Crystal, Space group, Theory, Result, experimental value
Zn2TeSe, Cm, PBEsol, bulk modulus B 37 GPa, -
trigonal C₄Ge₂HfTi, "P3m1, trigonal", PBEsol, calculated band gap 1.14 eV, -
orthorhombic vanadium(III) oxide chloride (VOCl), "Pmmn, orthorhombic", MS1, largest atomic spin magnetic moment 1.875 Bohr magnetons, "ordered moment = 1.3 μB (for V, roughly, at 2 K, by neutron diffraction, on a powder)"
orthorhombic V-Nb compound VNb, "Imma, orthorhombic", r²SCAN, density of states within about 0.4 eV of the Fermi energy 1.518 states/eV per atom, -